CuNi9O10 [P-1]
functional: r2SCAN+U
energy of a vacancy of O in a face: 4.28 eV

NiCu3 (221) [Pm-3m], spin-restricted
functional: r2SCAN meta-GGA
surface energy: 1.96 J/m²

Ni2PdSb6 [P-31m]
functional: r2SCAN+rVV10
surface energy of the lowest termination of the easiest face: 0.66 J/m²
work function of the lowest termination of the easiest face: 4.27 eV

SrLaPd [Cmcm]
functional: r2SCAN+rVV10
volume: 34.5 Å³ per atom

Hf5Sn4 [P63/mcm]
functional: r2SCAN+rVV10
volume: 21.3 Å³ per atom

ZrNbAl6 [P4/mmm]
functional: r2SCAN+rVV10
density: 4.35 g/cm³
energy above competing phases: 22 meV/atom
cohesive energy: 4.88 eV/atom
states at Fermi level: 0.22 per eV per atom

Bi16CrTi15O56 [P-1]
functional: r2SCAN meta-GGA
remark: the magnetic order is undecided
largest atomic moment: 1.72 μB
magnetisation: 0.02 T

LiCu2PS4 [Pmn21]
functional: HSE06 hybrid DFT
theoretical band gap: 2.77 eV

Pb2Cu(BO3)2 [P21/c]
functional: r2SCAN meta-GGA
formation energy: -1.82 eV per atom

orthorhombic ZnSiN2
functional: derived from a search for surface states (r2SCAN)
remark: may differ on a face or cut of like energy
share of the crystal's semilocal gap that the face keeps: 65 %

chalcopyrite TlCuS2 [I-42d]
functional: r2SCAN+rVV10
volume: 21.9 Å³ per atom
lab value: volume = 21.87 Å³/atom (diffraction)

NiAs-type TiSb (20-23) [P63/mmc]
functional: GGA-PBEsol
work function: 4.24 eV

Si2BAs [I-42d]
functional: r2SCAN+rVV10
shear modulus: 96 GPa
Young's modulus: 225 GPa

BaAg2SnS4 (01-14) [P3121]
functional: r2SCAN meta-GGA
surface energy: 0.42 J/m²

Ni4GeAs [Pnma]
functional: r2SCAN meta-GGA
formation energy: -0.23 eV per atom

MnPt2Se6 [C2/m]
functional: r2SCAN+rVV10
barrier to sliding: 2.18 meV/Å²

Sc5O7 [C2/m]
functional: r2SCAN meta-GGA
bulk modulus: 158 GPa

MnRuAs [P-62m], double counting: fixed, kelvin: 600
functional: r2SCAN+DMFT at 600 K with a fixed double counting, paramagnetic
paramagnet's gap by DMFT: 0.0 eV
paramagnet's largest lasting local moment along one axis by DMFT: 3.59 μB
largest instantaneous local moment along one axis by DMFT: 3.74 μB

LiFe2F6 [P42nm]
functional: r2SCAN+U
bulk modulus: 80 GPa

ScRhSb (201) [Pnma]
functional: r2SCAN meta-GGA
surface energy: 1.17 J/m²

Ho8Cr7MoO32 [I222]
functional: r2SCAN+U
volume: 13.1 Å³ per atom

Li2CdTiO4 [I-4m2]
functional: HSE06 hybrid DFT
theoretical least direct gap: 3.61 eV

Mg2Ru5B4 (210) [Pbam]
functional: r2SCAN meta-GGA
surface energy: 2.32 J/m²

PrIr2Zn4 [I4/mmm], neutral praseodymium vacancy (V_Pr), Pr-rich conditions
functional: r2SCAN meta-GGA
formation energy: 1.44 eV